Computed values

| Formula | Symmetry | Method | Result | expt. |
|---|---|---|---|---|
| c-BAs | - | rev-vdW-DF2 | ωTO(Γ) 680 1/cm | zone-centre TO phonon 695 cm⁻¹ (zinc blende, Raman scattering) |
| Cu2Sb | P4/nmm | PBE | formation energy from the elements 0.03 eV per atom | formation enthalpy -12 kJ/mol (thermochemical compilation) |